DFT results

| Compound | Symmetry | System | experimental value | Functional | Remark | Result |
|---|---|---|---|---|---|---|
| SrCa4O5 | R-3m, rhombohedral | - | - | HSE06 | - | calculated minimum direct energy gap 5.41 eV |
| tetragonal lanthanum vanadate | - | - | - | r2SCAN | - | calculated density 4.63 g/cc; energy relative to competing phases -172 meV/atom; E_coh 6.60 eV per atom |
| Ba3Sc2F12 | P4/mbm, tetragonal | - | - | r2SCAN | - | calculated density 4.83 g/cc; energy relative to competing phases -47 meV/atom; E_coh 5.73 eV per atom |
| Zr5Sn3C | P63/mcm | (0001) surface | - | r2SCAN+rVV10 | - | specific surface energy 1.90 J/m² |
| S8O | Pca21 | - | - | r2SCAN+rVV10 | - | stabilisation energy of the self-trapped hole relative to the delocalised hole 0.135 eV; energy of the self-trapped hole level above the valence band maximum 0.61 eV |
| ZnSc2Se4 | Fd-3m, cubic | - | band gap = 1.35 eV (powder, diffuse reflectance) | r2SCAN+rVV10 | - | calculated bandgap 0.48 eV |
| Sc6MoO12 | R-3, rhombohedral | - | - | DD-r2SCANH with spin-orbit coupling | - | calculated bandgap 4.33 eV |
| Ba2Ir3O9 | I23, cubic | - | - | r2SCAN | - | elongation of the Wulff shape 1; particle flatness (Wulff model) 1; surface area fraction of the dominant form on the equilibrium crystal shape 47 %; average surface energy of the equilibrium crystal shape 1.112 J/m²; formation energy of a 5-nanometer particle -1.465 eV per atom; particle sphericity from the Wulff construction 0.97 |
| mullite-type Bi2Al4O9 | - | Zn_Bi | - | the study of a defect (r2SCAN, against HSE06's band edges, with one trapped carrier's self-interaction removed) | - | E_f(defect) at EF = (EV + EC)/2 for the most favorable chemical potentials 1.55 eV |
| Zr5Sn3N | P6_3/mcm, hexagonal | (10-10) surface plane | - | r2SCAN | - | Ead (intact H2, r2SCAN) -0.24 eV |
| HgNO3 | P21 | - | - | r2SCAN | - | calculated density 5.65 g/cc; energy relative to competing phases 15 meV/atom; E_coh 3.09 eV per atom |
| PtCu2 | I41/amd | - | - | r2SCAN+rVV10 | - | bulk elastic modulus 208 GPa |
| Mg2Pd8Sb | C2/m, monoclinic | (1 1 2) surface plane | - | the study of adsorption in HSE06+D4 (starting from r2SCAN's structures) | - | hydrogen adsorption energy E_ads at the HSE06-D4 level -0.69 eV; sulfur adsorption energy E_ads at the HSE06-D4 level -1.51 eV; difference in adsorption energies ΔE_ads(H) − ΔE_ads(S) from D4-corrected HSE06 0.82 eV |
| kesterite Ag2ZnSiSe4 | - | (1 0 1) surface plane | - | r2SCAN+rVV10 | - | specific surface energy 0.46 J/m² |
| Cd2UO5 | C2/c, monoclinic | (1 1 -2) surface plane | - | r2SCAN | perhaps lowered by a distortion | specific surface energy 0.69 J/m² |
| MgHgS2 | P-4m2, tetragonal | - | - | HSE06 | - | wavenumber of the strongest Raman band above 50 cm⁻¹ at the HSE06 level 60 1/cm; absolute Raman efficiency of the dominant line above 50 cm⁻¹ at the HSE06 level 1457.6 10⁻⁹ per cm and steradian; HSE06 Raman efficiency summed over all non-longitudinal modes above 50 cm⁻¹ 1740.6 10⁻⁹ per cm and steradian; integrated intensity of the strongest Raman mode normalized to the total spectral area, calculated with HSE06 84 %; ω_max(Γ) in HSE06 without LO-TO splitting 342 1/cm |
| Cu2ZnSiTe3S | Cm, monoclinic | neutral v_Zn | - | r2SCAN | - | change in total cell magnetization due to one vacancy 0.00 μ_B |
| lithium magnesium borate | C2/c, monoclinic | - | - | r2SCAN | - | ΔHf -2.72 eV per atom |
| Cs2PbBr6 | Fm-3m | - | - | r2SCAN+rVV10 | - | elastic shear modulus 8 GPa; Young's modulus (Y) 21 GPa |
| FeSi-type PdGa | - | (1 0 0) surface plane | - | RPA, on RPBE's structures | - | E_ads(H) from the RPA 0.16 eV |
| DyPd2Sn | Fm-3m, cubic | (1 0 0) surface plane | - | r2SCAN | - | specific surface energy 1.26 J/m² |
| MgAl2Se4 | R-3m | - | - | DD-RSH-CAM with spin-orbit coupling | - | calculated bandgap 2.68 eV |
| GeSi7 | P-43m | interstitial C | - | r2SCAN | - | interstitial carbon binding energy -3.37 eV; effective volume of one added carbon atom 9.2 Å3; change in the cell's net magnetic moment due to a single carbon interstitial 0.00 μ_B |
| ZnBeSi2N4 | Pc, monoclinic | - | - | r2SCAN | - | calculated density 4.17 g/cc; energy relative to competing phases 31 meV/atom; E_coh 5.37 eV per atom |
| Y4AsTe3 | Cmmm, orthorhombic | compare: mixture | - | RPBE against the same mixture relaxed again | - | RPBE reaction energy for formation from the competing phases 20 meV/atom |
| Ca2Pd6P3 | P-62m | (21-30) surface | - | r2SCAN | - | specific surface energy 1.10 J/m² |
| Nb2RuB2 | P4/mnc, tetragonal | Fe_i | - | r2SCAN | with one B atom pushed out of its site, with the framework broken | interstitial iron binding energy -4.61 eV |
| α-Zr | P63/mmc | - | - | r2SCAN | - | ΔHf 0.01 eV per atom |
| CaTi2SnO6 | Amm2, orthorhombic | - | - | HSE06 | - | average volume per atom 12.9 A^3/atom |
| W3B2 | Cmmm | - | - | r2SCAN | - | average volume per atom 11.5 A^3/atom |
| PaSbO5 | Cmce, orthorhombic | (0 2 1) surface plane | - | r2SCAN | may be polar | specific surface energy 1.28 J/m² |
| CdSnBr4 | C2/m | - | - | r2SCAN+rVV10 | - | ΔHf -0.90 eV per atom |